Nb2WO8 (Pmn21)
functional: DFT (r2SCAN)
energy gain on self-trapping of an excess electron: 0.18 eV
separation between the self-trapped electron level and the bottom of the conduction band: 0.78 eV

monoclinic wolframite-type CuWO4
functional: r²SCAN+U
volume per atom: 10.9 Å³ per atom
measured: CuWO4 (P-1): volume = 11.02 Å³/atom (diffraction)

LaGeAsO6 (No. 149)
functional: DFT (r2SCAN)
ρ: 5.74 g/cm3
energy above the convex hull of competing phases: 47 meV atom⁻¹
cohesive energy (E_coh): 5.38 eV atom⁻¹

AcAl2 (No. 191)
functional: DFT (r2SCAN)
rigidity modulus: 46 GPa
E: 111 GPa

LiTaMoO6 (No. 113)
functional: hybrid DFT (HSE06)
E_form: -2.40 eV atom⁻¹

Ga3BAs4 (No. 121)
functional: DFT (r2SCAN)
E_form: -0.29 eV atom⁻¹

Sr12BiTa7O32 (P1)
functional: hybrid DFT (HSE06)
calculated minimum direct energy gap: 3.69 eV
calculated fundamental gap including spin–orbit effects: 3.71 eV
ρ: 6.22 g/cm3
energy above the convex hull of competing phases: 41 meV atom⁻¹

X2-Sc2SiO5, (10-1)-oriented surface
functional: DFT (r2SCAN)
ionisation energy: 7.53 eV